When Na2GdI5 (C2/m) is calculated with r²SCAN+rVV10, the V/N is 39 A^3/atom.
We ran HSE06 on AgInW2O8 (P2/c) and found that its calculated minimum direct band gap is 3.92 eV, its calculated band gap including spin-orbit coupling is 3.77 eV, its ρ_calc is 7.79 g/cc and its signed distance to the hull of all other phases (positive above) is 7 meV per atom. Experimentally, AgInW2O8 (P2/c) has a band gap of 3.12 eV (nanostructure, UV-vis diffuse reflectance).
We ran r²SCAN+U on Li7CuFe2O10 (P-1) and found that its calculated minimum direct band gap is 0.43 eV.
When LuVO3 perovskite is calculated with r2SCAN, the calculated minimum direct band gap is 0.37 eV.
When Pd2CuCd (Fm-3m) is calculated with r2SCAN, the shear modulus is 37 GPa and the Young's modulus E is 103 GPa.
We ran r2SCAN on Mg2Mn2Fe6As5 (P4) and found that its ρ_calc is 6.30 g/cc, its crystal binding energy relative to isolated atoms is 3.75 eV/atom and its N(EF) is 0.30 per eV per atom.
When Li4Fe3MoO8 (R-3m) is calculated with r²SCAN+U, the formation energy is -2.0 eV/atom.
When Mn3Fe2Ti3O12 (P1) is calculated with r²SCAN+U, the magnetic moment is 0.0 μ_B/atom.
When La2GaMoO6 (P2_1/c) (transition: Néel) is calculated with r²SCAN linear response, Monte Carlo, the Néel temperature from linear-response theory is 300 K.
We ran r²SCAN+U on LiCaNiF6 (C2/c) (remark: the magnetic order is undecided) and found that its magnetic moment is 0.1 μ_B/atom.
We ran r2SCAN on Rb2Sr(O2)2 (I-42d) and found that its V/N is 19 A^3/atom.
We ran HSE06 on Ba2Mg(BO3)2 (R-3m) and found that its calculated minimum direct band gap is 6.61 eV.
When CrRh3 (P63/mmc) is calculated with r2SCAN, the magnetic moment is 0.0 μ_B/atom.
When NaNbS2 (P6_3/mmc) is calculated with HSE06+D3, the calculated minimum direct band gap is 2.03 eV, the ρ_calc is 4.47 g/cc and the signed distance to the hull of all other phases (positive above) is -111 meV per atom.
We ran r2SCAN on SrB2C2 (P4/mbm) and found that its magnetic moment is 0.0 μ_B/atom.
When Rb2PaF7 (C2/c) is calculated with r²SCAN+rVV10, the formation energy is -3.8 eV/atom.
We ran r2SCAN on TaV2B2 (Pmc2_1) and found that its formation energy is -0.8 eV/atom.
We ran HSE06+D3 on BiInO3 (Pnma) and found that its calculated Eg is 3.8 eV.
When KNbO3 (Pm-3m) is calculated with r2SCAN, the ρ_calc is 4.68 g/cc, the signed distance to the hull of all other phases (positive above) is 9 meV per atom and the crystal binding energy relative to isolated atoms is 5.93 eV/atom. When it is measured, the density is 4.634 g/cm³ (cubic perovskite, calculated from crystal structure).
When BiGaTeO6 (P-31c) is calculated with PBE, the V/N is 13 A^3/atom.
When Ba2CrTcO6 (R-3m) is calculated with r²SCAN+U, the formation energy is -2.6 eV/atom.
When Cs4PdTe2 (R-3m) is calculated with HSE06, the calculated minimum direct band gap is 2.25 eV.
We ran r2SCAN on Sc2ReO5 (I4/m) (spin polarisation off) and found that its V/N is 11 A^3/atom.
When half-Heusler TaRuSb is calculated with rev-vdW-DF2, the ρ_calc is 11.48 g/cc and the signed distance to the hull of all other phases (positive above) is -53 meV per atom.
When K2CdPdF6 (Fm-3m) is calculated with r2SCAN, the maximum local magnetic moment is 1.39 μ_B, the magnetization is 0.00 T and the energy of the lowest non-ferromagnetic order relative to the ferromagnetic state is -24 meV per magnetic atom.
We ran HSE06 on Li3MgCuN2 (Imma) and found that its formation energy is -0.4 eV/atom.
We ran r2SCAN on MgAl3GeS5 (P-3m1) and found that its first-stage gravimetric sulfur release capacity is 9.5 %.
We ran PBE on NiFeS4 (P2_1/c) and found that its maximum local magnetic moment is 0.90 μ_B, its magnetization is 0.00 T, its absolute spin polarisation at the Fermi level is 0.0 % and its energy of the lowest non-ferromagnetic order relative to the ferromagnetic state is -38 meV per magnetic atom.
We ran PBE on Li15Zn2Si3 (R-3m) and found that its formation energy is -0.2 eV/atom.
We ran r2SCAN on Cu2ZnCl4 (Pmn2_1) and found that its magnetic moment is 0.0 μ_B/atom.
We ran r²SCAN+rVV10 on tetragonal AgI (P4/nmm) and found that its calculated minimum direct band gap is 1.72 eV. Measurements on AgI (wurtzite, P63mc) find a band gap of 2.8 eV (300 K).
When CsCaCo4P4 (P4/mmm) is calculated with r2SCAN, the formation energy is -0.7 eV/atom.